Computed values

DFT (PBEsol) run on Ru2CuAl [No. 225] finished: volume per atom = 12.8 Å³ per atom
PET-OMat-S (machine-learned potential) run on antifluorite Rb2S [Fm-3m] finished: volume per atom = 40.1 Å³ per atom; vs lab value: volume = 37.31 Å³/atom (diffraction)
EAM (force field) run on L10 AuCu [No. 123], under 6 GPa (remark: doubtful: it relaxed to a cell whose proportions differ from the given one's by over 8%) finished: volume per atom = 13.7 Å³ per atom; vs lab value: AuCu (P4/mmm) at ambient pressure: volume = 14.39 Å³/atom (diffraction)
WC run on rock-salt HfC [Fm-3m] finished: volume per atom = 12.3 Å³ per atom
DFT (PBEsol) run on CaF2 [No. 225] finished: volume per atom = 13.3 Å³ per atom; vs lab value: volume = 13.50 Å³/atom (100 K, diffraction)
PET-OMat-S+D3(BJ) (machine-learned potential) run on HfSiC2 [No. 115], uniaxial strain ∥ [100]: -2% finished: volume per atom = 12.8 Å³ per atom
DFT (PBE) run on L12 ScPd3 finished: volume per atom = 16.1 Å³ per atom; vs lab value: volume = 15.79 Å³/atom (diffraction)
PET-OMAD-S (machine-learned potential) run on antifluorite Na2S finished: volume per atom = 23.0 Å³ per atom; vs lab value: volume = 23.39 Å³/atom (diffraction)
DFT-LDA run on delafossite CuScO2 [R-3m] finished: volume per atom = 12.1 Å³ per atom; vs lab value: volume = 12.75 Å³/atom (diffraction)
PET-OMAD-S (machine-learned potential) run on LaCuAs2 [No. 129] finished: volume per atom = 20.3 Å³ per atom
DFT (PBEsol) run on Hg2STe [No. 156] finished: volume per atom = 30.0 Å³ per atom
DFT (PBEsol) run on half-Heusler VFeSb finished: volume per atom = 15.6 Å³ per atom
PET-OMat-S (machine-learned potential) run on SrSn2P2 [No. 164] finished: volume per atom = 27.7 Å³ per atom
PET-OMAD-S (machine-learned potential) run on GeC7 [P-43m] finished: volume per atom = 7.1 Å³ per atom
r2SCAN meta-GGA run on LaAu [No. 63] finished: volume per atom = 27.7 Å³ per atom
rSCAN run on zinc-blende AlP, biaxially strained by +2% in the (001) plane finished: volume per atom = 20.9 Å³ per atom